hexagonal Pb1 Ti3 (space group P63/mmc), +1.2% equibiaxial strain in (0001) by EAM (force field) -> atomic volume 22.4 Å³ per atom
CaMnF4 (space group I4/mcm), -2.4% biaxial strain in the (001) plane by PBE -> atomic volume 12.9 Å³ per atom
rhombohedral Bi1 Cr2 O6 Sb1 (space group R3) by PBE+U -> atomic volume 12.6 Å³ per atom
HfMo3S8 (space group P-6m2) by PBE+D3(BJ) -> atomic volume 18.2 Å³ per atom
orthorhombic O6 Pb1 Sr1 Zr2 (space group Amm2) by PBE -> atomic volume 14.8 Å³ per atom
trigonal Al2 S5 Zn2 (space group P-3m1) by PET-OMat-S+D3(BJ) (machine-learned potential) -> atomic volume 17.1 Å³ per atom
marcasite RuP2, at 12 GPa by PBEsol -> atomic volume 13.6 Å³ per atom; vs experiment: RuP2 (Pnnm) at ambient pressure: volume = 14.42 Å³/atom (diffraction)
hexagonal Cu10 Sc1 Sr1 (space group P6/mmm), at 8 GPa by CHGNet 0.3.0 (machine-learned potential) -> atomic volume 13.8 Å³ per atom
sigma-Ta2Al (space group P42/mnm), at 7.5 GPa by r2SCAN -> atomic volume 16.4 Å³ per atom
cubic Zr (space group Fm-3m) by PBE -> atomic volume 23.2 Å³ per atom; vs experiment: Zr (Im-3m): volume = 23.72 Å³/atom (diffraction)
Hf2ZrTiO8 (space group C222) by PBEsol -> atomic volume 13.3 Å³ per atom
L12 LaPb3 (space group Pm-3m), +2% equibiaxial strain in (001) by PET-OMAD-S (machine-learned potential) -> atomic volume 29.6 Å³ per atom; vs experiment: unstrained LaPb3 (Pm-3m): volume = 29.52 Å³/atom (diffraction)
cubic In1 Mn1 Ni2 (space group Fm-3m) by LDA -> atomic volume 12.7 Å³ per atom; vs experiment: volume = 14.01 Å³/atom (diffraction)
NaCl-type LuS by revTPSS -> atomic volume 19.1 Å³ per atom; vs experiment: volume = 19.21 Å³/atom (diffraction)
Ti2GaAl (space group Pmmm), -2% biaxial strain in the (001) plane by PBE -> atomic volume 15.7 Å³ per atom
cubic B6 La1 (space group Pm-3m), at 10 GPa by PBE -> atomic volume 9.7 Å³ per atom; vs experiment: B6 La1 (Pm-3m) at ambient pressure: volume = 10.26 Å³/atom (diffraction)
tetragonal BiOCl (space group P4/nmm), at 2 GPa by LDA -> atomic volume 17.2 Å³ per atom; vs experiment: BiOCl (P4/nmm) at ambient pressure: volume = 18.49 Å³/atom (293 K, diffraction)
orthorhombic Mn1 Ni1 S1 Se1 (space group Pmc21), uniaxial strain ε = +1% along [100] by LDA -> atomic volume 16.5 Å³ per atom
dhcp Al (space group P63/mmc) by CHGNet 0.3.0 (machine-learned potential) -> atomic volume 16.6 Å³ per atom; vs experiment: Al (Fm-3m): volume = 16.60 Å³/atom (diffraction)
hexagonal Te1 Zn1 (space group P6422) by PBE+D3(BJ) -> atomic volume 25.4 Å³ per atom; vs experiment: Te1 Zn1 (F-43m): volume = 28.22 Å³/atom (diffraction)
orthorhombic ordered Mg0.5Zn0.5O (space group Pmma), +2% equibiaxial strain in (100) by MACE-MPA-0+D3(BJ) (machine-learned potential) -> atomic volume 11.5 Å³ per atom
rhombohedral ordered Ge0.5Si0.5C (space group R3m) by optB88-vdW -> atomic volume 11.4 Å³ per atom
trigonal C1 O8 Si2 Sn1 (space group P3m1), at 6 GPa by PBEsol -> atomic volume 16.8 Å³ per atom
monoclinic As4 B1 Ga2 In1 (space group Pm) by GFN1-xTB (tight binding) -> atomic volume 21.2 Å³ per atom